First-principles data

Formula, Symmetry, Case, Functional, Remark, Result, experiment
elemental silicon, "Cmcm, no. 63", with +1% equibiaxial strain applied parallel to (11-20), PW91, -, calculated largest energy gap near the Fermi level 0.494 eV; calculated E_LUMO − E_HOMO 0.494 eV, "unstrained Si (crystalline, Fd-3m): band gap = 1.1 eV"
indium pyrosilicate, "C2/m, no. 12", -, HSE06@PBE, -, calculated largest energy gap near the Fermi level 4.469 eV; calculated E_LUMO − E_HOMO 4.469 eV, -
Al2GaIn2P5, "Cm, no. 8", -, DFT (LDA), -, calculated largest energy gap near the Fermi level 1.083 eV; calculated E_LUMO − E_HOMO 1.083 eV, -
ferric antimonate, "F222, no. 22", -, DFT (r2SCAN), -, calculated largest energy gap near the Fermi level 2.395 eV; calculated E_LUMO − E_HOMO 2.395 eV, -
CsCl-type potassium bromide, -, "neutral H_i, simulation box of 32 atoms", DFT (PBEsol), doubtful, calculated largest energy gap near the Fermi level 1.498 eV, "undoped KBr (phase not stated): band gap = 7.4 eV (single crystal, direct)"
θ-aluminium oxide, "C2/m, no. 12", -, PBE0@PBE, -, calculated largest energy gap near the Fermi level 7.211 eV; calculated E_LUMO − E_HOMO 7.211 eV, band gap = 7.4 eV (θ)
Al2GaN3, "P3m1, no. 156", "S_N (site 5 of 6), 1 out of 24", WC, -, calculated largest energy gap near the Fermi level 2.308 eV; calculated E_LUMO − E_HOMO 0.000 eV, "Al2GaN3 (alloy, P63mc): band gap = 4.87 eV (film, optical transmittance and reflectance)"
MoWS2Se2, "P-6m2, no. 187", -, PBE0, -, calculated largest energy gap near the Fermi level 2.114 eV; calculated E_LUMO − E_HOMO 2.114 eV, "MoWS2Se2 (alloy, P63/mmc): optical gap = 1.74 eV (nanostructure, UV-Vis absorbance)"
Zn3S2Se, "R3m, no. 160", -, DFT (PBE), -, calculated largest energy gap near the Fermi level 1.658 eV; calculated E_LUMO − E_HOMO 1.658 eV, -
Hf2ZrTiO8, I-4, -, DFT (PBE), -, calculated largest energy gap near the Fermi level 3.361 eV; calculated E_LUMO − E_HOMO 3.361 eV, -
novgorodovaite (CaCH2O3Cl), -, "Mg_Ca, 1 out of 4", DFT (PBEsol), -, calculated largest energy gap near the Fermi level 3.342 eV; calculated E_LUMO − E_HOMO 3.342 eV, -
GeHf2O6, "C222, no. 21", -, HSE06@PBE, -, calculated largest energy gap near the Fermi level 6.013 eV; calculated E_LUMO − E_HOMO 6.013 eV, -
AlIn2Cu3O6, "C2/m, no. 12", "Zn_In, 1 out of 6", DFT (r2SCAN), -, calculated largest energy gap near the Fermi level 1.116 eV; calculated E_LUMO − E_HOMO 0.000 eV, -
MnLi2Cl4, "Fmmm, no. 69", "neutral V_Cl (5-fold site), simulation box of 28 atoms", DFT (PBE), -, calculated largest energy gap near the Fermi level 2.280 eV; calculated E_LUMO − E_HOMO 0.000 eV, -
Mg2GeSiN4, P21, "neutral Mg vacancy (site 2 of 2), 32-atom cell", DFT (PBEsol), -, calculated largest energy gap near the Fermi level 2.843 eV; calculated E_LUMO − E_HOMO 0.000 eV, -
wurtzite carborundum, -, "neutral C_i, simulation box of 36 atoms", hybrid DFT (HSE06), doubtful, calculated largest energy gap near the Fermi level 0.902 eV, "undoped SiC (2H, P63mc): band gap = 3.33 eV"